Simulation summary

| Crystal | Symmetry | Functional | Result | experimental value |
|---|---|---|---|---|
| Cu | Fm-3m | r²SCAN | volume 11 Å³ per atom | volume 11.83 Å³/atom (diffraction) |
| Al6PAs5 | Pm, #6 | GGA-PBEsol | hole mass (harmonic mean over directions) 0.249 m_e | - |